Computed values

B19 PtTi | r2SCAN-L | volume 15.6 Å³/atom [experiment: PtTi (Pm-3m): volume = 16.26 Å³/atom (diffraction)]
MnPd8 [I4/mmm], spins alternating (001) planes | HSE | density of states within about 0.4 eV of the Fermi level 0.647 states/eV per atom | largest spin moment on one atom 4.427 μB
AlFe3Ti2 [P4/mmm], +2% uniaxial strain along [001] | PET-OMat-S (machine-learned potential) | energy relative to the unstrained cell 4.379 meV/atom | uniaxial stress, positive in tension 5.456 GPa
ZnMnSr2O2SeS [P3m1] | HSE | lattice constant a 4.001 Å | lattice constant c 23.78 Å | density 4.417 g/cm³ | mean distance to the nearest neighbour 2.193 Å
Ti6N6TeS2 [P-31m], on the lattice of Zr6N6TeS2 | GGA-PBEsol | elastic constant C11 107.7 GPa | elastic constant C12 34.22 GPa | elastic constant C13 23.78 GPa | elastic constant C33 87.78 GPa | elastic constant C44 -26.62 GPa
MnPtCo3Ni3 [Amm2], +1% biaxial strain in the (010) plane | GGA-PBEsol | volume 11.4 Å³/atom
tantalum(V) nitride [Cmcm], -3% uniaxial strain along [100] | r²SCAN | lattice constant a 3.764 Å | lattice constant b 10.41 Å | lattice constant c 10.41 Å | density 9.987 g/cm³ | mean distance to the nearest neighbour 1.986 Å | shortest distance from N to its first shell of neighbours 1.956 Å [experiment: Ta3N5 (Cmcm): a = 3.886, b = 10.212, c = 10.262 Å (diffraction, on the paper's own axes); unstrained Ta3N5 (Cmcm): density = 9.85 g/cm³]
Co4MoNb5 [P4/mmm], -1.5% biaxial strain in the (001) plane, other dimensions held | TM | calculated band gap 0.00 eV